LDA gives W_Nb in rhombohedral Li2TaNbO6 [R3] (sublattice concentration 1/4) (remark: doubtful) a net spin magnetization integrated over the cell of 0.330 μB and a largest local spin magnetic moment μ_spin of 0.149 μB. LAK predicts that the (11-20) facet of rhombohedral Ge5SSe2Te2 [R3m] (film 8.0 angstroms in thickness) has an E_vac − E_VBM of 4.65 eV. r2SCAN gives La_Zn^{0} in monoclinic La2Pd2ZnSn [Pc] (supercell size: 24 atoms, reference: pure elements) (remark: doubtful: it includes the strain energy of another functional's geometry) a defect formation energy of 1.06 eV. rev-vdW-DF2 gives a sheet of SnGeSe2 [P21/m] (1 layer) (remark: doubtful) a cleavage energy of 0.45 J/m^2. PBEsol predicts that rhombohedral Mg2Zn3S3Se2 [R3m] has an E_form of -0.96 eV/atom. rev-vdW-DF2 gives monoclinic WMoSeTe3 [Pm] (remark: doubtful) a hole effective mass mh* harmonically averaged over directions of 1.460 m_e. PBEsol gives As_Se (site 1 of 3) in trigonal Cd2SSe [P3m1] (sublattice concentration 1/9) (remark: doubtful: the moment doesn't fit the electron count, so bands are partly filled on this k-mesh) a net spin magnetization integrated over the cell of 0.556 μB and a largest local spin magnetic moment μ_spin of 0.121 μB. PBE+D3(BJ) predicts that an ultrathin sheet of rhombohedral BiSbI6 [R3] (3-layer stack) has an electron affinity of 3.93 eV. mBJ gives rhombohedral Ge3Si5 [R3m] a calculated largest energy gap near the Fermi level of 1.029 eV and a calculated electronic gap between occupied and empty levels of 1.029 eV. PW91 predicts that hexagonal Cd4Te3Se [P6_3mc] (remark: doubtful: it includes the strain energy of another functional's geometry) has a formation energy referenced to the P63mc phases of CdTe and CdSe of 6.435 meV/atom. PBEsol predicts that V_O^{0} (next to 3 Al and 1 Cu) in monoclinic Cu2GaAlO4 [C2/m] ((10-10) biaxial strain ε = +2.4%, 32-atom cell, relative to the pure elements) has a defect formation energy of 5.81 eV. PBEsol gives the (100) facet of orthorhombic In3PAsSb [Imm2] (film 6.5 angstroms in thickness) (remark: doubtful: the gap is so narrow that the bands may be crossed or inverted) a calculated lowest direct band-gap energy E_dir of 0.639 eV. PBE+D3(BJ) predicts that orthorhombic HfTiTe10 [Amm2] has an E_form of -0.37 eV/atom. r2SCAN+rVV10 predicts that the (10-10) surface of 2H-SiC [P63mc] (8.0 Å film, hydrogen-capped) has an electron affinity of 1.83 eV. PBEsol gives Hf substituting for Zr in ZrWC2 [P-6m2] (25% Hf) a unit-cell edge length a of 3.034 Å, a unit-cell parameter c of 5.773 Å, a mean distance between the dopant and its 6 nearest neighbours of 2.343 Å and a relative change in mean atomic volume of -0.411 %. LDA gives tetragonal Cd3F2Br4 [I4/mmm] an effective mass of electrons of 0.25 m_e. SevenNet-0 (machine-learned potential) predicts that trigonal In6SbAs2P3 [P31m] has an E_form of -0.18 eV/atom. r2SCAN+D3(BJ) predicts that an ultrathin sheet of orthorhombic AgF2 (2-layer stack) (remark: doubtful) has a D(E) averaged from about 0.2 eV below to about 0.2 eV above EF of 0.591 states/eV per atom. HSE06@PBE predicts that CdInGaSe4 [P222] has a calculated E_gap of 1.70 eV. PBEsol predicts that the (10-10) facet of trigonal HfZr2N3 [P-3m1] (film 5.5 angstroms in thickness) has an average nearest-neighbor distance of 2.072 Å, a slab thickness d between the centres of the outermost atoms of 4.239 Å and a shortest nearest-neighbor distance of 2.032 Å. PBEsol gives tetragonal GeC3 [P-4m2] a Voigt–Reuss–Hill shear modulus of 230.5 GPa, a VRH Young's modulus of 539.0 GPa, a ν (Hill average) of 0.169, a polycrystalline longitudinal sound velocity of 10.48 km/s, a shear sound speed (polycrystalline) of 6.615 km/s and a θD^el of 1059 K. rSCAN predicts that the (010) facet of orthorhombic Si3Ge [Imm2] (19.3-Å-thick slab passivated with hydrogen) (remark: doubtful: it includes the strain energy of another functional's geometry) has a γ (relative to bulk and molecular H2) of 0.179 J/m^2. PET-OMat-S (machine-learned potential) predicts that Sn_Sb in Cu2Sb-type Mn2Sb (sublattice concentration 1/8) (remark: not the ground state) has an energy of substitution of 0.31 eV. PET-OMat-S (machine-learned potential) predicts that tetragonal SrHCl [P4/nmm] has an atomic volume of 20.0 Å³ per atom. Measurements on SrHCl (P4/nmm) find a volume of 19.50 Å³/atom (diffraction). r2SCAN gives the (0001) surface of hcp Gd [P63/mmc] (8.7 Å film) a calculated E_gap of 0.00 eV. Measurements on bulk Gd (α, P63/mmc) find a band gap of 0 eV (a metal, no gap). B3LYP gives V_Cl^{0} in cubic CsRbPdCl6 [F-43m] (cell size N_atoms = 36) (remark: doubtful) a net spin magnetization integrated over the cell of 1 μB. PBE predicts that a neutral Te interstitial in ReSTe [I-4m2] (24-atom cell, from the pure elements) (remark: doubtful: it includes the strain energy of another functional's geometry) has a defect formation energy of 5.89 eV. PBE+D3(BJ) gives a neutral W vacancy in WVSe4 [P-6m2] (24-atom cell) a mean radial shift ⟨Δr⟩ of the defect's first neighbours (negative if inward) of -0.034 Å and a largest displacement of a host atom of 0.040 Å. PBEsol+D3(BJ) predicts that an ultrathin sheet of AgBiCl4 has an E_vac − E_VBM of 6.02 eV. PBE predicts that the (100) facet of tetragonal SiO2 [I4_1/amd] (film 7.1 angstroms in thickness) has an electron affinity of 2.92 eV. Measurements on SiO2 (amorphous) find an electron affinity of 0.9 eV (300 K, approximate). LDA predicts that the (11-20) facet of hexagonal TaPbSe2 [P-6m2] (film 5.1 angstroms in thickness) has an electron work function of 4.69 eV. PET-MAD-S 1.6 (machine-learned potential) predicts that V_Nb^{0} (3-fold site) in trigonal Ti2NbAlC2 [P3m1] (supercell size: 48 atoms, reference: pure elements) has a defect formation energy of 4.39 eV.